[RS-DDH] pyrochlore Nb₂Ca₂O₇: calculated largest spacing between adjacent energy levels near the Fermi level = 3.264 eV, calculated energy separation between the highest filled and lowest empty states = 3.264 eV; vs experimental value: Nb2Ca2O7 (phase not stated): band gap = 4.3 eV (powder)
[DFT-r2SCAN] ordered Cu₂ZnSiTe₀.₅Se₃.₅ (space group Cc), dopant pair: middle: calculated largest spacing between adjacent energy levels near the Fermi level = 0.983 eV, calculated energy separation between the highest filled and lowest empty states = 0.983 eV
[DD-r²SCANH] potassium magnesium antimonide KMg₄Sb₃ (space group P4/mmm), Cu_Mg defect, 1 out of 16: calculated largest spacing between adjacent energy levels near the Fermi level = 0.734 eV, largest on-site spin moment = 0.238 μB
[DFT-HSE06] monoclinic WMgO₄, Au_Mg defect, 1 out of 4: calculated largest spacing between adjacent energy levels near the Fermi level = 1.730 eV, calculated energy separation between the highest filled and lowest empty states = 0.000 eV; vs experimental value: WMgO4 (P2/c): optical gap = 4.17 eV (at an unstated temperature, by ultraviolet–visible spectroscopy, on a sample made by solid-state reaction)
[GW (G₀W₀@r²SCAN)] ordered Ga₀.₅Al₀.₅As₀.₅Sb₀.₅ (space group P1), Sb_As× defect (site 2 of 3), 36-atom simulation cell: calculated largest spacing between adjacent energy levels near the Fermi level = 1.199 eV, calculated energy separation between the highest filled and lowest empty states = 1.199 eV
[DFT-HSE06] potassium calcium tin oxide K₂CaSnO₄ (space group P2/m), K_Ca× defect, 32-atom simulation cell: calculated largest spacing between adjacent energy levels near the Fermi level = 3.115 eV, calculated energy separation between the highest filled and lowest empty states = 0.211 eV, total spin moment per cell = 1 μB, largest on-site spin moment = 0.214 μB
[DFT-HSE06] magnesium manganese hafnium selenide MgMnHfSe₄ (space group Imma), Bi_Mn defect, 1 out of 4 (remark: doubtful: the moment doesn't fit the electron count, so bands are partly filled on this k-mesh): calculated largest spacing between adjacent energy levels near the Fermi level = 0.966 eV, calculated energy separation between the highest filled and lowest empty states = 0.000 eV, total spin moment per cell = 5 μB, largest on-site spin moment = 4.589 μB
[r²SCAN+D3(BJ)-ATM+SOC] tetragonal scheelite VBiO₄, Zn_Bi defect, with 12.5% zinc: calculated largest spacing between adjacent energy levels near the Fermi level = 2.281 eV, calculated energy separation between the highest filled and lowest empty states = 0.000 eV